First-principles data

1. AlHf2Pt (Pmmm): DFT-PBEsol computed band gap 0.00 eV
2. BrClPt, 2D sheet, 2L, θ = 180°, Br atop Br: PW91 computed band gap 0.00 eV
3. Mg3P2 (P-3m1): DFT-PBEsol computed band gap 1.11 eV [observed: Mg3P2 (Ia-3): band gap = 1.6 eV (approximate value)]
4. GeS2SiZr2 (P-4m2): DFT-PBE computed band gap 0.00 eV
5. zinc-blende gallium(III) nitride (F-43m): PBEsol0 computed band gap 3.47 eV [observed: band gap = 3.3 eV (cubic)]
6. molybdenum diselenide, 2D sheet, bilayer, parallel stacking, Se over Se: PBE+D3(BJ) computed band gap 1.39 eV
7. S6SeSn4Te (C2), 2/2 superlattice: DFT-PBEsol computed band gap 1.23 eV
8. platinum diselenide, 2D sheet, bilayer, parallel stacking, Se over Pt: DFT-HSE06 computed band gap 1.25 eV
9. Sn4S4Se3Te (P3m1): r2SCAN+rVV10 computed band gap 0.00 eV
10. AuIrNb6 (P-4m2), 2/2 superlattice: DFT-PBE computed band gap 0.00 eV
11. AlGaO3 (Cm), 1/1 superlattice: DFT-HSE06 computed band gap 4.97 eV [observed: AlGaO3 (alloy, R-3c): band gap = 6.45 eV (film, XPS energy-loss onset)]
12. GeO4Si (F-43m), 1/1 superlattice: DFT-HSE06 computed band gap 6.42 eV
13. BaO6SnSrZr (Pmmm), 1/1 superlattice: DFT (LDA) computed band gap 3.05 eV
14. MnPtSeTe (Pma2), 2/2 superlattice: DFT-PBE computed band gap 0.00 eV
15. C4SiSnTa2 (P3m1), 3/3 superlattice: DFT-PBEsol computed band gap 0.00 eV
16. CuAu-type As2GaIn: HSE03 computed band gap 0.54 eV [observed: Ga0.5In0.5As (alloy, F-43m): band gap = 0.81 eV]
17. GaIn3S2SeTe (P3m1), 3/3 superlattice: HSE06@PBE computed band gap 0.66 eV
18. AgAuCu2Sn2 (P4/mmm), 2 + 2 superlattice: DFT-r2SCAN computed band gap 0.00 eV
19. Co2Fe2NiPd (P3m1), 1/1 superlattice: DFT-r2SCAN computed band gap 0.00 eV
20. platinum(IV) sulfide, 2D sheet: DFT-HSE06 computed band gap 2.76 eV
21. AsBGaN (P3m1): DFT-HSE06 computed band gap 0.39 eV
22. wurtzite indium(III) antimonide: PBEsol0 computed band gap 0.62 eV [observed: InSb (zincblende, F-43m): band gap = 0.17 eV (300 K)]
23. silicon, 2D sheet: DFT-PBEsol computed band gap 0.00 eV
24. Cd3S2SeTeZn (Pm), 1/1 superlattice: HSE06@PBE computed band gap 1.31 eV